- cubic perovskite caesium calcium fluoride [Pm-3m, #221]: PBE+U volume 19 Å³/atom
- ordered InTe0.25Se0.5S0.25 [P3m1, #156], -2.4% strain applied along the [1-100] axis: HSE06@PBE calculated smallest direct gap 0.667 eV
- Fe3 Pd2 Pt1 [P4/mmm, #123]: LAK volume 15 Å³/atom
- Ge4 Si1 Ti3 [P-43m, #215]: PBE (remark: without LO-TO splitting) highest zone-center phonon frequency 291 cm-1
- ruthenium monoaluminide [P213, #198], at the lattice parameters of RuSi: PET-MAD-S 1.6 (machine-learned potential) (remark: without LO-TO splitting) highest zone-center phonon frequency 438 cm-1
- Co4 Ge1 Hg1 Mn2 [R-3m, #166]: SevenNet-l3i5 (machine-learned potential) lowest optical phonon at the zone centre (negative if imaginary) 63.13 cm⁻¹
- Au4 C1 Sr1 Te1 [R3m, #160]: r²SCAN+D4 (remark: doubtful: it includes the strain energy of another functional's geometry) formation energy 0.3 eV/atom
- SnO2 [Fd-3m]: PBE shear modulus (Hill average) 13.93 GPa, Young's modulus (Hill average) 39.38 GPa, elastic constant C11 84.74 GPa, elastic constant C12 71.44 GPa, elastic constant C44 22.75 GPa; vs experiment: SnO2 (P42/mnm): shear modulus = 101.7 GPa, Young's modulus = 263 GPa (298 K)
- Al1 Bi2 Fe1 O6 [R3, #146]: PBEsol (remark: doubtful) mean electron effective mass 5.44 m_e
- MgAl2SnO6 [R32]: MACE-MPA-0+D3(BJ) (machine-learned potential) (remark: without LO-TO splitting) highest zone-center phonon frequency 729 cm-1
- Ge1 In1 La1 [P-6m2, #187]: PBE density 6.814 g/cm³, mean distance to the nearest neighbour 2.921 Å, lattice constant a 4.622 Å, lattice constant c 4.298 Å, mean distance from the In site to its 3 nearest neighbours 2.669 Å
- InCu3O2 [R-3m], at 7.5 GPa: PET-OMat-S (machine-learned potential) lowest optical phonon at the zone centre (negative if imaginary) 68.38 cm⁻¹
- bismuth antimonate [I41/a, #88], at 5 gigapascals: PBE volume 14 Å³/atom; vs experiment: BiSbO4 (C2/c) at ambient pressure: volume = 12.86 Å³/atom (293 K, diffraction)
- SnSi5 [P21/m], -1% biaxial strain in the (001) plane: GFN1-xTB (tight binding) volume 23 Å³/atom
- Al5PAs4 [R3m]: HSE06 calculated band gap 2.1 eV
- O8 Pb1 Si2 Sn1 [Imm2, #44]: PBEsol mean electron effective mass 0.22 m_e